With GGA-PBEsol, we obtain for palladium an elastic stiffness constant C44 of 77.62 GPa, a ν (Hill average) of 0.380, a polycrystalline P-wave velocity of 4.796 km/s, an aggregate shear-wave velocity V_S of 2.113 km/s and a Debye temperature (elastic) of 290.5 K. When it is measured, the C44 is 71.37 GPa (single crystal, 293 K, ultrasonic), the Poisson's ratio is 0.39 (fcc), the longitudinal speed of sound is 4540 m/s (fcc, 293 K), the transverse speed of sound is 1900 m/s (fcc) and the Debye temperature is 275 K.

Calculations on fcc cobalt with r²SCAN yield a V/N of 10.9 Å³/atom. Measurements on it find a volume of 11.17 Å³/atom (diffraction).

Calculations on rutile manganese(II) fluoride with GGA-PBE yield a calculated energy gap of 2.20 eV. Experiment gives it a band gap of 9.0 eV (rutile).

Calculations on Co₃IrSi₄ (space group R3) with r²SCAN yield a V/N of 11.3 Å³/atom.

Calculations on K₄P₂Zn (space group R-3m) (+0.5% (0001) biaxial strain) with GGA-PBE yield a V/N of 35.0 Å³/atom. Measurements on unstrained K4P2Zn (R-3m) find a volume of 34.53 Å³/atom (diffraction).

Calculations on HfSi₂Ti (space group Pmn2₁) ([100] axis strained uniaxially by +2%) with GGA-PBEsol yield a V/N of 15.7 Å³/atom.

With GGA-PBE, we obtain for TaNb2Co8Ni (space group Pmm2) a cell parameter a of 3.628 Å, a b of 3.655 Å, a c-axis lattice parameter of 10.96 Å, a mass density of 10.25 g cm⁻³ and an average nearest-neighbour interatomic distance of 2.564 Å.

With DFT-LDA, we obtain for As₅Ga₅InSb (space group P3m1) (-2.4% (0001) biaxial strain) a V/N of 23.0 Å³/atom.

With r²SCAN, we obtain for cobalt aluminide (space group R-3m) a total magnetic moment per atom of 0.67 Bohr magnetons per atom.

With HSE03, we obtain for BaO₆PbSn₂ (space group P4/mmm) a calculated energy gap of 2.62 eV.

Calculations on Pb5CdTe6 (space group C2/m) (+4.5% uniaxial strain along [010], other dimensions held) with GFN1-xTB (tight binding) yield a strain-induced change in total energy of 19.44 meV atom⁻¹ and a tension-positive uniaxial stress of 4.071 GPa.

Calculations on alpha-tantalum hemicarbide (+1% (0001) biaxial strain) with GGA-PBEsol yield a mean density of states in a window of roughly ±0.2 eV centred on E_F of 0.243 states/eV per atom, a strain-induced change in total energy of 4.450 meV atom⁻¹ and a mean in-plane stress σ_∥ (positive = tensile) of 5.587 GPa.

With MACE-MPA-0 (machine-learned potential), we obtain for EuSSeTl (space group R3m) a lowest optical-branch frequency at the BZ center (negative for an imaginary mode) of 42.95 cm⁻¹.

Calculations on S₈Sn₃W (space group R-3m) (-2.4% (0001) biaxial strain) with PET-OMAD-S (machine-learned potential) yield a V/N of 22.2 Å³/atom.

Calculations on cubic perovskite barium zirconate ([110] axis strained uniaxially by -2.4%) with SevenNet-0 (machine-learned potential) yield a V/N of 15.2 Å³/atom. Experimentally, unstrained BaZrO3 (Pm-3m) has a volume of 14.73 Å³/atom (diffraction).

Calculations on Ge₃SnTe₄ (space group Pm) (-2% (001) biaxial strain) with rev-vdW-DF2 yield a V/N of 28.0 Å³/atom.

With r²SCAN, we obtain for CoNi₄Si₁₀ (space group I4/mmm) a mean density of states in a window of roughly ±0.4 eV centred on E_F of 0.202 states/eV per atom.

With GGA-PBEsol, we obtain for Au₃Ni₃Sn₂ (space group Pm) (+0.5% (001) biaxial strain) a cell parameter a of 5.521 Å, a b of 4.250 Å, a c-axis lattice parameter of 5.504 Å, a mass density of 13.51 g cm⁻³, an average nearest-neighbour interatomic distance of 2.612 Å and a minimum distance from Sn to its nearest neighbors of 2.547 Å.

With r²SCAN, we obtain for zinc-blende GaSb (space group F-43m) a ν (Hill average) of 0.233, a Vickers hardness (empirical model) of 5.251 GPa, a polycrystalline P-wave velocity of 4.254 km/s, an aggregate shear-wave velocity V_S of 2.511 km/s and a Debye temperature (elastic) of 270.1 K. When it is measured, the Poisson's ratio is 0.31 (zincblende), the Knoop hardness is 4.41 GPa, the longitudinal speed of sound is 4.3 km/s, the transverse speed of sound is 2.52 km/s and the Debye temperature is 266 K.

With rigid-ion Morse (force field), we obtain for Ca₂O₃Zn (space group Immm) (remark: without LO-TO splitting) a top zone-centre optical mode of 556 cm⁻¹.

Calculations on Ge₄SSeTe₂ (space group P2/m) with r²SCAN (remark: doubtful: it includes the strain energy of another functional's geometry) yield an E_form of -0.04 eV/atom.

Calculations on GaInSeTe (space group P-6m2) ([11-20] axis strained uniaxially by +3.6%) with PBE+D3(BJ) yield a lowest optical-branch frequency at the BZ center (negative for an imaginary mode) of 16.15 cm⁻¹.

Calculations on γ-germanium nitride (space group Fd-3m) with GGA-PBE yield a V/N of 10.3 Å³/atom.

Calculations on H₄MgO₄Zn (space group C2/m) ([010] axis strained uniaxially by +0.75%) with PET-OMat-S+D3(BJ) (machine-learned potential) yield a V/N of 8.1 Å³/atom.